First-principles data

formula & space group & case & theory & calculated band gap [eV] & experiment \\
\hline
S$_5$Se$_5$Sn$_2$Ti$_3$ & P3m1 & 8 GPa & rVV10 & 0.0 & - \\
GeSi$_7$ & P-4m2 & - & HSE06 hybrid DFT & 1.1 & - \\
Ni2AgIn & P4/mmm & - & HSE06 hybrid DFT & 0.0 & - \\
intermetallic Nb$_3$W & Fm-3m & - & SOGGA & 0.0 & - \\
C$_5$CrSi$_3$Ti & P3m1 & under biaxial strain of -1% in the (0001) plane & PBEsol+DMFT & 0.0 & - \\
KLi2PS4 & I-42m & on the lattice of KLi2AsS4 & HSE06 hybrid DFT & 3.7 & - \\
BGa$_2$InSb$_4$ & R3m & - & HSE06 hybrid DFT & 0.0 & - \\
B2 titanium aluminide & - & - & AM05+SOC & 0.0 & TiAl (P4/mmm): band gap = 0 eV (metallic, no gap) \\